## InAl2Se3 [C2/m]
HSE06+D3(BJ) results
theoretical lowest direct band-gap energy E_dir: 2.252 eV
directional harmonic mean hole mass ⟨1/mh*⟩⁻¹: 0.817 mₑ
arithmetic mean of the Voigt and Reuss shear moduli: 16.84 GPa
E_VRH: 42.75 GPa
νH: 0.269

## CClN [Pmmn]
r²SCAN+D3(BJ) results
theoretical lowest direct band-gap energy E_dir: 6.336 eV

## LiCa2NSe [P4/mmm]
HSEsol results
theoretical lowest direct band-gap energy E_dir: 1.808 eV

## Cu2HgSiS4 [Pc]
DFT-HSE06 results
theoretical lowest direct band-gap energy E_dir: 1.961 eV

## GeSi5C6 [Pmm2]
DFT-r2SCAN results
theoretical lowest direct band-gap energy E_dir: 1.690 eV

## CdZn3SiO6 [R3m]
DFT (LDA) results
theoretical lowest direct band-gap energy E_dir: 0.347 eV

## AgAlTe2 [P-4m2]
ωB97X results
theoretical lowest direct band-gap energy E_dir: 5.638 eV
lab value: AgAlTe2 (I-42d): band gap 2.27 eV (300 K, room-temperature measurement quoted from Tell et al.)

## MgZn3O4 [Cmmm]
DFT-HSE06 results
theoretical lowest direct band-gap energy E_dir: 3.123 eV
lab value: MgZn3O4 (alloy, P63mc): band gap 3.83 eV (film, optical absorption)

## LiTaRuGe [F-43m]
DFT-HSE06 results
theoretical lowest direct band-gap energy E_dir: 2.235 eV

## SnMgSeTe [P63mc]
RS-DDH results
theoretical lowest direct band-gap energy E_dir: 1.764 eV

## InGa5As6 [P31m], -3% [11-20] uniaxial strain
DD-RSH-CAM results
theoretical lowest direct band-gap energy E_dir: 1.012 eV

## HfS2 [R-3m], -0.5% [0001] uniaxial strain
SG4 results
theoretical lowest direct band-gap energy E_dir: 2.003 eV

## orthorhombic Bi2SiO5 [Cmc21], -1% [100] uniaxial strain
DFT-HSE06 results
theoretical lowest direct band-gap energy E_dir: 3.962 eV

## AlAsO4 [Cmmm]
DFT-HSE06 results
theoretical lowest direct band-gap energy E_dir: 3.526 eV
directional harmonic mean hole mass ⟨1/mh*⟩⁻¹: 1.250 mₑ

## KNa2P [Pmmn]
RS-DDH results
theoretical lowest direct band-gap energy E_dir: 1.089 eV

## K2PbHfTe4 [P2/m]
DFT-HSE06 results
theoretical lowest direct band-gap energy E_dir: 1.009 eV